Simulation summary

DFT (LDA) gives CuAu-ordered InGaP2 (P-4m2) an effective mass of electrons of 0.08 m_0. Experiment gives InGaP2 (alloy, F-43m) an electron mass of 0.092 m_e (film, optically detected cyclotron resonance). DFT (LDA) predicts that a sheet of WSe2 has a CBM depth below vacuum of 3.7 eV.